DFT results

When a 2D slab of molybdenum vanadium sulfide (MoVS4) [No. 51] (layer count 3) is calculated with optB88-vdW, the N(E) within ~0.2 eV of EF is 0.552 states/eV per atom.

We ran MACE-MPA-0 (machine-learned potential) on In12P6BiSb4As [Cm] and found that its mean atomic volume is 31 Å^3/atom.

We ran r2SCAN meta-GGA on the Fe-Co-Ni compound Fe2CoNi [No. 123] and found that its N(E) within ~0.2 eV of EF is 0.945 states/eV per atom, its Fermi velocity averaged over the Fermi surface is 3.060 10⁵ m/s, its degree of spin polarisation around EF is -70.89 % and its largest local spin magnetic moment μ_spin is 2.927 Bohr magnetons.

We ran HSE06 hybrid DFT on the (11-20) surface of Li5Cl3Br2 [R-3m] (7.2 Å film) and found that its computed Eg (direct) is 5.846 eV.

When neutral Ti on the Si site (site 6 of 8) in hafnium titanium tantalum silicide (HfTi2TaSi8) [No. 6] (24 atoms/cell) is calculated with r2SCAN meta-GGA, the mean radial shift ⟨Δr⟩ of the defect's first neighbours (negative if inward) is 0.020 Å and the greatest distance moved by any host atom is 0.222 Å.

Measurements on SiO2 (amorphous) find an electron affinity of 0.9 eV (300 K, approximate). We ran PBE+D3(BJ) on a (001) slab of low cristobalite (SiO2) (7.0 Å thick layer) and found that its conduction band minimum below the vacuum level is 4.6 eV.

When GeO2 (P42/mnm) is measured, the band gap is 4.68 eV (rutile, 10 K, optical absorption). We ran HSE06@PBE on rutile GeO2 [P42/mnm] and found that its computed Eg (direct) is 3.541 eV.

We ran MACE-MPA-0 (machine-learned potential) on magnesium ruthenium oxide (MgRuO3) [No. 161] and found that its Hill-averaged shear modulus GH is 69.36 GPa, its modulus of elasticity (Hill average) is 183.7 GPa, its stiffness matrix element C11 is 275.1 GPa, its stiffness matrix element C12 is 136.5 GPa, its stiffness matrix element C13 is 133.6 GPa and its stiffness matrix element C33 is 221.0 GPa.